{"compound": "La₂PtPd", "space_group": "R3̄m, rhombohedral", "method": "PET-MAD-S 1.6 (machine-learned potential)", "min. optical phonon freq. at Γ (imag. as negative) [cm^-1]": 70.97}
{"compound": "YCo₃NiSn₆", "space_group": "Cm, monoclinic", "method": "DFT (r2SCAN)", "Co–neighbour distance averaged over the 8 closest atoms [angstrom]": 2.618, "Ni–neighbour distance averaged over the 8 closest atoms [angstrom]": 2.633}
{"compound": "L12 Ni₃Ge", "system": "gallium atom occupying a germanium lattice site (GaGe), 1/8 substitution", "method": "hybrid DFT (HSE06)", "remark": "doubtful: it includes the strain energy of another functional's geometry", "energy of substitution [eV]": 0.09}
{"compound": "GaSe", "space_group": "P-6m2", "system": "Li substituting for Se (site 1 of 2), 1 in 16", "method": "r2SCAN+D3(BJ)", "remark": "doubtful", "net spin magnetic moment per cell [Bohr magnetons]": 1}
{"compound": "Ba₂Ca₃Ag₂", "space_group": "C2/m, monoclinic", "system": "(110) slab, 12.6 Å thick film", "method": "hybrid DFT (HSE06)", "remark": "doubtful: it includes the strain energy of another functional's geometry", "surface energy γ [J/m2]": 0.48}
{"compound": "ZrPt2S6", "space_group": "C2/m", "system": "sheet, 2 layers", "method": "rVV10", "cleaving energy [J/m2]": 0.43}
{"compound": "InGaSSe", "space_group": "Pmn2₁, orthorhombic", "method": "hybrid DFT (HSE06)", "calculated smallest valence-to-conduction band gap at the same k-point [eV]": 2.276}
{"compound": "Ba3Mg2As4", "space_group": "C2/m", "system": "(010) surface, 4.5 Å film", "method": "HSEsol", "ionization energy [eV]": 2.94}
{"compound": "CuPS₃", "space_group": "P4₂/mnm, tetragonal", "system": "platinum atom occupying a copper lattice site (PtCu), doped with 25% platinum", "method": "r2SCAN+D3(BJ)-ATM", "net spin magnetic moment per cell [Bohr magnetons]": 1, "largest atomic spin magnetic moment [Bohr magnetons]": 0.358}
{"compound": "MoPt₄", "space_group": "I4/mmm, tetragonal", "system": "(110) slab, 5.8 Å thick film", "method": "hybrid DFT (HSE06)", "calculated bandgap energy [eV]": 0.00}
{"compound": "TaWGe", "space_group": "P31m, trigonal", "system": "molybdenum atom occupying a tantalum lattice site (MoTa), 1/9 substitution", "method": "DFT (LDA)", "remark": "doubtful: it includes the strain energy of another functional's geometry", "energy of substitution [eV]": 0.81}
{"compound": "Zr₂TiGeO₈", "space_group": "Cmmm, orthorhombic", "system": "sulfur atom occupying an oxygen lattice site (SO) (next to 1 Ge and 2 Zr), 1/32 substitution", "method": "DFT (PBEsol)", "energy of substitution [eV]": 4.40}
{"compound": "orthorhombic GeS", "space_group": "Pnma, orthorhombic", "observed": "band gap = 1.69 eV (orthorhombic layered, 80 K, optical absorption)", "method": "hybrid DFT (HSE06)", "calculated largest eigenvalue gap in the neighborhood of the Fermi level [eV]": 1.694, "calculated gap between the highest occupied and lowest unoccupied levels [eV]": 1.694}
{"compound": "ScIn₂Al₂N₅", "space_group": "Cm, monoclinic", "system": "neutral aluminum-site vacancy (VAl) (site 2 of 2), supercell of 30 atoms", "method": "MS2", "remark": "doubtful: the moment doesn't fit the electron count, so bands are partly filled on this k-mesh", "net spin magnetic moment per cell [Bohr magnetons]": 2.705, "largest atomic spin magnetic moment [Bohr magnetons]": 0.443}
{"compound": "HfCoPtIn", "space_group": "R3m, rhombohedral", "system": "neutral cobalt-site vacancy (VCo), supercell of 32 atoms", "method": "PBEsol+DMFT", "largest long-lived d-shell local moment in the paramagnetic state [Bohr magnetons]": 1.318, "largest instantaneous d-shell magnetic moment [Bohr magnetons]": 1.701}
{"compound": "CaCo₂BP", "space_group": "I4mm, tetragonal", "method": "DFT (r2SCAN)", "remark": "doubtful: it includes the strain energy of another functional's geometry", "formation energy [eV/atom]": -0.59}